[GFN1-xTB (tight binding)] B7NP6 (No. 119): computed energy band gap = 2.09 eV
[hybrid DFT (HSE06)] Zr4B2SbS (No. 187): computed energy band gap = 0.00 eV
[PET-OMAD-S (machine-learned potential)] Mg2RuIn (No. 194): lowest optical phonon frequency at Γ (imaginary shown as negative) = 59.78 cm⁻¹
[hybrid DFT (HSE06)] In2PAs (P-4m2): computed lowest direct band-gap energy E_dir = 0.637 eV
[PET-MAD-S 1.6+D3(BJ) (machine-learned potential)] C4H4BI3N2 (No. 2): average volume per atom = 17.3 Å³/atom
[AM05] Fe2P (diiron phosphide) (No. 140): density of states N(E) averaged over approximately EF ± 0.4 eV = 0.777 states/eV per atom, spin polarization near EF = -29.53 %, maximum local spin moment = 1.452 μB [lab value: Fe2P (P-62m): ordered moment 0.92 μB (single crystal, for Fe, 77 K, polarized neutron diffraction at liquid-nitrogen temperature)]
[DFT (PBEsol)] BeTiIrGa (No. 216): orientationally averaged effective hole mass (harmonic average) = 0.544 m0
[DFT (PBEsol)] RbIrSbO6 (P312), +1.8% shear strain between [11-20] and [0001]: density of states N(E) averaged over approximately EF ± 0.2 eV = 0.654 states/eV per atom, spin polarization near EF = 35.97 %, maximum local spin moment = 0.758 μB
[r²SCAN+rVV10] WPtTe4 (P2/m) (remark: doubtful: it includes the strain energy of another functional's geometry): ΔEf = -0.05 eV/atom
[DFT (r2SCAN)] Mn2CoGe (F-43m), at 16 GPa (remark: doubtful): total magnetic moment per atom = 0.75 μB per atom [lab value: Mn2CoGe (F-43m) at ambient pressure: saturation moment per atom 0.7475 μB (polycrystal, 5 K, SQUID)]
[DFT (LDA)] Lu2ZnPtO6 (No. 12) (remark: doubtful: it includes the strain energy of another functional's geometry): ΔEf = -2.45 eV/atom
[DFT (PBEsol)] GaAl5P6 (P31m), +1% uniaxial strain along [11-20] (remark: without LO-TO splitting): highest-frequency Γ mode without LO–TO splitting = 431 cm⁻¹
[DFT (PBEsol)] CoPt3 (No. 139) (remark: without LO-TO splitting): highest-frequency Γ mode without LO–TO splitting = 204 cm⁻¹
[TASK] La6Sn3Se2 (No. 139): computed energy band gap = 0.00 eV
[hybrid DFT (HSE06)] 2H delafossite copper(I) aluminate, (10-10) in-plane biaxial strain of +1.5%: conduction-band effective mass = 0.64 m0
[PET-OMat-S (machine-learned potential)] AlB5N6 (No. 156), under 6 GPa pressure: average volume per atom = 6.6 Å³/atom
[PBEsol+DMFT] MgFeO2 (No. 123): largest paramagnetic-state d-shell local moment at long times = 3.838 μB, largest instantaneous d-shell moment m_inst = 3.858 μB
[DFT (PBEsol)] Pd8In2SnPbSb4 (No. 65): ΔEf = -0.23 eV/atom
[DFT (r2SCAN)] Fe2Pt3Pd7 (No. 12): ΔEf = -0.16 eV/atom
[DFT (PBEsol)] o-hafnium dioxide (No. 29), uniaxial strain ε = -1.5% along [001]: average volume per atom = 10.9 Å³/atom [lab value: unstrained HfO2 (P21/c): volume 11.53 Å³/atom (diffraction)]
[rMS-RPBEl] scheelite-type calcium molybdenum oxide (No. 88): computed lowest direct band-gap energy E_dir = 3.798 eV [lab value: band gap 4.76 eV (single crystal, optical absorption edge)]
[DFT (PBEsol)] FePdPt2Ni4 (No. 115), under 12 GPa pressure: average volume per atom = 11.8 Å³/atom
[rVV10] LiC2N3 (Cmcm): conduction-band effective mass = 1.07 m0
[DFT (LDA)] Cu3Pd3In2SnSb (No. 6), (001) in-plane biaxial strain of +1.5%: density of states N(E) averaged over approximately EF ± 0.2 eV = 0.292 states/eV per atom
[DFT (PBEsol)] Nb4CoPt3Ge4 (No. 6): density of states N(E) averaged over approximately EF ± 0.4 eV = 0.625 states/eV per atom
[MS0] GaAl5As4Sb2 (No. 156) (remark: doubtful: the gap is so narrow that the bands may be inverted): conduction-band effective mass = 0.11 m0
[DFT (r2SCAN)] Ti3Ni2AgAl15 (No. 8): average volume per atom = 15.5 Å³/atom
[hybrid DFT (HSE06)] Fe5Ni4Si3 (Imm2), Imm2 order with 50% unlike pairs: total magnetic moment per atom = 1.18 μB per atom
[SCAN+rVV10] TiNbBi (No. 129): average volume per atom = 19.4 Å³/atom
[BEEF-vdW] CuTlS2 (No. 115): average volume per atom = 23.7 Å³/atom [lab value: CuTlS2 (I-42d): volume 21.87 Å³/atom (diffraction)]
[DFT (r2SCAN)] SrCdGeSe4 (No. 40): ΔEf = -1.06 eV/atom
[DFT (PBEsol)] ZnIn2SnP4 (No. 38): average volume per atom = 23.8 Å³/atom